DFT results

r2SCAN+DMFT at 600 K with a fixed double counting predicts that TiMnGe (space group P-62m, no. 189) (double counting: fixed, bands: r2scan, kelvin: 600) has a relative change in ρ at one-tenth of the assumed scattering rate of 86 %. Boltzmann equation in r2SCAN gives AlTaO4 (space group I41md) (temperature: 300) a r2SCAN direction-averaged lattice thermal conductivity κ_L at 300 K of 10.9 W m⁻¹ K⁻¹, a minimum principal component of κ_ph(300 K) from the BTE at the r²SCAN level of 10.62 W m⁻¹ K⁻¹, a lattice thermal conductivity anisotropy ratio κ_max/κ_min at 300 K (BTE, r2SCAN) of 1.04, an average phonon linewidth-to-frequency ratio at 300 K from the Boltzmann transport equation with r2SCAN of 1.88 % and a relative coherence contribution to the lattice thermal conductivity at 300 K (BTE, r2SCAN) of 4.37 %. Measurements on AlTaO4 (C2/m) find a thermal conductivity of 3.9 W/(m K) (polycrystal, 94.5% dense, 298 K, laser flash with DSC heat capacity). r2SCAN, harmonic gives Sr2LaBiAlO4 (space group P4/nmm) a lowest zone-center optical phonon frequency from r2SCAN (imaginary modes shown as negative) of 39 cm⁻¹, a r2SCAN maximum zone-center phonon frequency without the nonanalytic correction of 745 cm⁻¹, a lowest r2SCAN vibrational frequency among modes that double the unit cell (negative for an imaginary mode) of 21 cm⁻¹ and a highest lattice vibrational frequency from the r2SCAN meta-GGA of 745 cm⁻¹. r2SCAN meta-GGA predicts that the (110) surface plane of ZnCoS2 (space group I-42d, no. 122) has a surface energy γ of 0.7 J/m². r2SCAN meta-GGA predicts that Os4Ga2Al2Ge3 (space group P-4c2, no. 116) has a mean atomic volume of 15 Å³ per atom. r2SCAN meta-GGA predicts that Bi3Re3O11 (space group Pn-3, no. 201) has a compression modulus of 157 GPa. isotropic Eliashberg theory in r2SCAN predicts that CoCuSi4 (space group R-3m, no. 166) (spin-orbit: if heavy) has an isotropic Migdal–Eliashberg critical temperature of 0.5 K. DFT (PBEsol) predicts that BaTaO3 (space group Pm-3m, no. 221) has a compression modulus of 196 GPa. DFT (PBEsol) gives Mn5Co6Ge (space group Immm, no. 71) a phonon contribution to the resistivity at T = 300 K along the best-conducting axis of 28.61 uOhm cm. r2SCAN meta-GGA gives Mg2Be2TiN4 (space group R-3m) a formation energy from the elements of -1.4 eV/atom. the Boltzmann equation for a metal (r2SCAN, scaled by Ziman's formula, with PBEsol's spin-orbit correction) predicts that ScZrGeTe (space group R3m) (spin-orbit: if heavy) has an electrical resistivity due to phonon scattering at 77 K in the Ziman approximation, using r2SCAN with any correction for spin-orbit interaction of 5.27 uOhm cm. r2SCANh predicts that BaNbO2N (space group P31, no. 144) (remark: without LO-TO splitting) has a highest-frequency Γ mode without LO–TO splitting of 925 cm⁻¹. r2SCAN+rVV10 gives Ba4SrSn5O15 (space group P4/mmm, no. 123) a shear modulus of 105 GPa and a Young's modulus of elasticity of 260 GPa. r2SCAN meta-GGA gives the (114) surface of SrGe2 (space group I41/amd) a surface energy γ of 0.6 J/m². r2SCAN meta-GGA gives CuNiV2O7 (space group P21/c, no. 14) (temperature: 300) a 4-phonon to total scattering rate ratio for heat-carrying modes (phonon BTE, r2SCAN, 300 K) of 6.9 % and a phonon mean free path at which the normalized cumulative κ_L reaches 0.5 (BTE with r2SCAN, T = 300 K) of 39.2 nm. DFT (PBEsol) gives Mg3SnBr3 (space group Pm-3m, no. 221) (remark: the magnetic order is undecided) a largest site-resolved magnetic moment of 0.05 μ_B, a magnetization of 0.01 T and a magnitude of the spin polarisation of the Fermi-level density of states of 12 %. r2SCAN meta-GGA gives the (013) surface plane of ordered Ge0.75Si0.25O2 (space group Immm, no. 71) a surface energy γ of 1.4 J/m². r2SCAN+D4 gives Pt3Te (space group I4/mmm, no. 139) a net magnetization of 0.0 Bohr magnetons per atom. DFT (PBEsol) gives Y2ScRu2 (space group C2/c, no. 15) a mass per unit volume of 6.71 g/cm³ and a density of states at the Fermi energy of 0.61 per eV per atom. r2SCAN meta-GGA gives CaWN2 (space group P21/m, no. 11) a net magnetization of 0.0 Bohr magnetons per atom. HSEsol predicts that BeHgGeSiAs4 (space group I-4, no. 82) has a calculated bandgap energy of 1.1 eV. r2SCAN meta-GGA gives Tb12P3Se10 (space group P-1, no. 2) a mass per unit volume of 7.53 g/cm³, an E_hull (compound itself excluded from the hull) of -4 meV atom⁻¹ and a density of states at the Fermi energy of 0.32 per eV per atom. r2SCAN meta-GGA gives GaGeO3 (space group P-31m, no. 162) a net magnetization of 0.0 Bohr magnetons per atom. r2SCAN+U gives CuMo2O7 (space group P2/c, no. 13) a compression modulus of 35 GPa. r2SCAN+U gives the (100) surface plane of pyrochlore tungstia a surface energy γ of 0.6 J/m². r2SCAN meta-GGA gives LaDyTi2O5S2 (space group Cmmm, no. 65) a static dielectric constant of 64. r2SCAN+rVV10 predicts that NaCuAl2Te4 (space group I-4, no. 82) has a pressure coefficient of the mean refractive index of 1.00 10⁻³ per GPa, a max. stress optical coefficient (SOC) of 62.9 per TPa, a maximum acousto-optical figure of merit n⁶p²/(ρv³) for longitudinal sound waves of 11.44 10⁻¹⁵ s³/kg and a maximum Brillouin figure of merit n⁷p²/(ρv) of 113.4 10⁻⁹ m² s/kg. r2SCAN meta-GGA predicts that Ti8N7 (space group P4332, no. 212) has a shear modulus of 170 GPa and a Young's modulus of elasticity of 416 GPa. r2SCAN+rVV10 gives NaInSb2 (space group Aem2, no. 39) a mass per unit volume of 5.15 g/cm³, an E_hull (compound itself excluded from the hull) of 72 meV atom⁻¹, a cohesive energy of 2.58 eV/atom and a density of states at the Fermi energy of 0.05 per eV per atom. r2SCAN meta-GGA gives Hf2GeSiTe2 (space group Pccm) a mass per unit volume of 8.44 g/cm³, an E_hull (compound itself excluded from the hull) of 10 meV atom⁻¹, a cohesive energy of 5.07 eV/atom and a density of states at the Fermi energy of 0.21 per eV per atom. r2SCAN meta-GGA predicts that the (301) surface plane of RbTaN2 (space group I-42d, no. 122) (remark: may be polar) has a surface energy γ of 1.7 J/m². DD-RSH-CAM with spin-orbit coupling gives TiTeSe2O8 (space group Ibca, no. 73) a calculated bandgap energy of 4.9 eV.